Computed values

NbNi4Al (F-43m) | r²SCAN | crystal density 8.059 g cm⁻³ | average distance from each atom to its closest neighbor 2.480 angstrom | unit-cell edge length a 6.637 angstrom | mean bond length between the Ni site and its 6 nearest neighbours 2.346 angstrom
In2CuCo2 (No. 139) | r²SCAN | net spin moment 0.69 μB per atom
Sc4FeIr (P4/mmm) | GGA-PBEsol | density of states within about 0.2 eV of the Fermi energy 0.683 states/eV per atom
TiBrI2 (No. 40), +1% uniaxial strain along [010] | r2SCAN+D3(BJ) | volume 34.6 Å3/atom
InLuO3 (No. 36) | r2SCAN+D3(BJ) (remark: doubtful) | harmonic mean of the directional hole effective masses 1.623 m₀
Y2SeO6 (No. 121), -1% biaxial strain in the (110) plane | r²SCAN | out-of-plane strain normal to (110) 0.757 %
Mg6TiSe8 (Fm-3m) | HSE | enthalpy of formation -1.36 eV atom⁻¹
Al4GaBP6 (No. 8) | MS2 (remark: doubtful: it includes the strain energy of another functional's geometry) | enthalpy of formation -0.54 eV atom⁻¹
MnAu4CuGa2 (P4/mmm) | PET-OMat-S (machine-learned potential) (remark: not the ground state) | second-order elastic constant C44 37.35 GPa | ν_VRH 0.438 | polycrystalline P-wave velocity 3.095 km s⁻¹ | speed of sound (shear waves, polycrystal) 1.028 km s⁻¹ | Debye temperature from elastic constants 137.3 K
AgCo3Al4 (P4/mmm) | PET-OMat-S (machine-learned potential) | polycrystalline shear modulus in the Voigt-Reuss-Hill approximation 72.50 GPa | Young's modulus (Voigt–Reuss–Hill average) 185.1 GPa | second-order elastic constant C11 237.4 GPa | second-order elastic constant C12 93.36 GPa | second-order elastic constant C13 104.8 GPa | second-order elastic constant C33 172.7 GPa
C2N2S2Se (No. 62), +3.6% biaxial strain in the (001) plane | r2SCAN+D3(BJ)-ATM | volume 20.1 Å3/atom; vs experiment: unstrained C2N2S2Se (Pnma): volume = 20.39 Å³/atom (diffraction)
CdCuNaS2 (No. 156), at 4.5 GPa | TASK | effective mass of electrons 0.27 m₀
SnZnNa2Se4 (No. 121) | WC | harmonic mean of the directional hole effective masses 0.574 m₀
InNaPH (No. 186) | r²SCAN | enthalpy of formation -0.36 eV atom⁻¹
Sc4Au3Cu (P4/mmm), +1.5% biaxial strain in the (001) plane | mBEEF | density of states within about 0.2 eV of the Fermi energy 0.634 states/eV per atom
Ag2Te2S (No. 12), -1.5% uniaxial strain along [010] | r²SCAN | first-shell S bond distance (max.) 2.688 angstrom | strain averaged over the two transverse directions 0.576 %
Ag3Mg2Ba (No. 123) | GGA-PBEsol | polycrystalline shear modulus in the Voigt-Reuss-Hill approximation 20.09 GPa | Young's modulus (Voigt–Reuss–Hill average) 53.10 GPa | second-order elastic constant C11 54.96 GPa | second-order elastic constant C12 39.60 GPa | second-order elastic constant C13 46.16 GPa | second-order elastic constant C33 91.77 GPa
AlGaMgS3Se (No. 9) | WC | calculated bandgap energy 1.27 eV
GaZr6P2 (No. 189), +1.5% biaxial strain in the (0001) plane | HSE | density of states within about 0.2 eV of the Fermi energy 0.220 states/eV per atom | strain energy Es 6.930 meV atom⁻¹ | direction-averaged in-plane stress σip (positive for tension) 3.805 GPa
Bi4CsTe6 (No. 12) | TPSS | calculated minimum vertical band gap 0.490 eV; vs experiment: band gap = 0.08 eV (approximate)
ZrNbFe2Ir2Ga2 (P-4m2) | MACE-MPA-0 (machine-learned potential) | enthalpy of formation -0.42 eV atom⁻¹
ScLaRu2O6 (C2/m) | r²SCAN | volume 11.9 Å3/atom
beta-Al2TiO5 (Cmcm) | DFT-LDA | effective mass of electrons 2.39 m₀
Co3NbB2 (No. 191) | GGA-PBEsol | enthalpy of formation -0.49 eV atom⁻¹
PdPtCo2 (No. 47) | AM05 | density of states within about 0.2 eV of the Fermi energy 1.209 states/eV per atom | average electron speed at the Fermi level 3.003 10⁵ m/s | spin polarization near the Fermi level -70.45 % | maximum local spin moment 1.816 μ_B
ordered In0.6Al0.4N (No. 166) | WC | calculated minimum vertical band gap 1.268 eV; vs experiment: In0.6Al0.4N (alloy, P63mc): optical gap = 2.3 eV (film, 298 K, apparent gap, high residual carrier concentration, optical transmittance)
Al4Ru5W (No. 123) | r²SCAN | crystal density 9.732 g cm⁻³ | average distance from each atom to its closest neighbor 2.585 angstrom | unit-cell edge length a 3.002 angstrom | lattice parameter c 15.10 angstrom | mean distance between the Ru site and its first-shell neighbors 2.767 angstrom
AgLiCs2Br2Cl2 (No. 25) | GGA-PBEsol | volume 31.1 Å3/atom
La2Ru2CPb2 (C2/m) | TASK | density of states within about 0.2 eV of the Fermi energy 0.433 states/eV per atom
Bi-IV (No. 64) | GGA-PBEsol | calculated bandgap energy 0.00 eV; vs experiment: Bi (phase not stated): band gap = 0.8 eV (monolayer, planar honeycomb bonded to SiC(0001), topologically nontrivial gap)
PdMo8 (No. 139) | EAM (force field) | polycrystalline shear modulus in the Voigt-Reuss-Hill approximation 112.4 GPa | Young's modulus (Voigt–Reuss–Hill average) 291.5 GPa | second-order elastic constant C11 391.0 GPa | second-order elastic constant C12 164.7 GPa | second-order elastic constant C13 158.9 GPa | second-order elastic constant C33 408.1 GPa
In2Ga2Se3Te3 (No. 10) | vdW-DF3-opt1 (remark: doubtful: it relaxed to a cell whose proportions differ from the given one's by over 8%) | density of states within about 0.2 eV of the Fermi energy 0.324 states/eV per atom